DFT results

Ag5 Ga1 Mn2 in P2/m
functional: DFT-HSE06
D(E) averaged from about 0.4 eV below to about 0.4 eV above EF: 0.302 states/eV per atom
maximum atom-resolved spin moment: 4.612 Bohr magnetons

Ruddlesden–Popper Sr₄Cr₃O₁₀, biaxial ε∥ = +1.6%, (001) plane
functional: DFT-PBEsol
remark: not the ground state
D(E) averaged from about 0.4 eV below to about 0.4 eV above EF: 0.478 states/eV per atom
electron spin polarization in an energy window around EF: 88.52 %
maximum atom-resolved spin moment: 1.873 Bohr magnetons
elastic strain energy: 3.520 meV/atom
⟨σ∥⟩ (tension positive): 2.542 GPa

Ag1 Fe8 in I4/mmm, biaxial ε∥ = -1.2%, (001) plane
functional: PET-OMat-S (machine-learned potential)
elastic strain energy: 1.555 meV/atom
⟨σ∥⟩ (tension positive): -1.667 GPa

SrCaAg2AsP in P-3m1, +1.5% biaxial strain in the (0001) plane
functional: DFT-r2SCAN
average volume per atom: 23.3 Å3/atom

Cd3 Hg2 Se4 Te1 in Imm2
functional: r²SCAN+D3(BJ)-ATM+SOC
remark: doubtful: the gap is so narrow that the bands may be crossed or inverted
calculated electronic band gap: 0.11 eV

Cd2 Pb1 S1 Te2 in Imm2, biaxial ε∥ = +0.5%, (001) plane
functional: DFT-HSE06
unit cell dimension a: 4.511 Å
b-axis length: 4.787 Å
cell length c: 19.69 Å
calculated density: 5.619 g/cm^3
average nearest-neighbour interatomic distance: 2.764 Å
shortest bond length from Te to its first coordination sphere: 2.821 Å

Ga1 Ni8 in I4/mmm
functional: HSEsol
remark: doubtful
average volume per atom: 10.8 Å3/atom

Mo1 Nb2 Ni1 Ti2 in P4mm
functional: DFT-PBEsol
compression modulus: 177 GPa

Cd1 F6 Ga1 In1 in P312
functional: DFT-r2SCAN
conduction-band effective mass: 0.52 m0

Ag1 Al1 Mo2 O8 in P-3m1
functional: DFT-PBEsol
E_f: -1.95 eV/atom

rock-salt UAs
functional: DFT-HSE06
remark: doubtful
average volume per atom: 26.7 Å3/atom
measured: volume 23.96 Å³/atom (diffraction)

Ag1 Gd1 Se2 in I4₁md, pressure: 6 GPa
functional: PBEsol+SOC
maximum atom-resolved spin moment: 6.685 Bohr magnetons
largest single-atom μ_orb (magnitude): 0.072 Bohr magnetons

As1 Yb1 in Fm-3m
functional: DFT-HSE06
remark: without LO-TO splitting
highest Γ-point phonon frequency: 163 cm-1

Al3 As5 In4 P2 in R3m
functional: PET-MAD-S 1.6 (machine-learned potential)
remark: without LO-TO splitting
highest Γ-point phonon frequency: 426 cm-1

Cu2 H1 P1 Te4 in P1
functional: SevenNet-0 (machine-learned potential)
E_f: 0.04 eV/atom

Li4 Nb4 O7 S1 in Cm, biaxial ε∥ = +0.75%, (001) plane
functional: DFT-r2SCAN
average volume per atom: 10.5 Å3/atom

Br2 Li5 N1 in Immm, biaxial ε∥ = +1.5%, (001) plane
functional: DFT-PBEsol
calculated electronic band gap: 2.04 eV

Mg1 Mo2 O8 Zn1 in P2, sheared by +0.75% between the [010] and [001] axes
functional: AM05
remark: doubtful: the differences between the cells may be largely numerical noise or rounding
conduction-band effective mass: 1.29 m0

purple plague (AuAl₂) in Fm-3m, uniaxial strain ∥ [110]: -1%
functional: DFT-PBEsol
D(E) averaged from about 0.2 eV below to about 0.2 eV above EF: 0.304 states/eV per atom
⟨vF⟩: 10.85 10⁵ m/s
elastic strain energy: 0.495 meV/atom
axial stress under uniaxial loading (tensile positive): -0.919 GPa

Ir1 Pd4 Ru1 Si3 in Amm2
functional: optB86b-vdW
calculated electronic band gap: 0.00 eV

As1 Cs2 Cu2 P1 Rb2 in Pm
functional: DFT-PBEsol
average volume per atom: 30.8 Å3/atom

Pd6 Ti1 Y2 in P6/mmm
functional: DFT-PBEsol
remark: doubtful
D(E) averaged from about 0.2 eV below to about 0.2 eV above EF: 0.842 states/eV per atom
maximum atom-resolved spin moment: 0.652 Bohr magnetons

Ag2 Al3 Cu3 Ni2 in Cm, pressure: 3 GPa
functional: DFT-r2SCAN
calculated electronic band gap: 0.00 eV

C₅₄H₅₈Ge₂ in P-1
functional: PET-OMAD-S+D3(BJ) (machine-learned potential)
remark: without LO-TO splitting
highest Γ-point phonon frequency: 3125 cm-1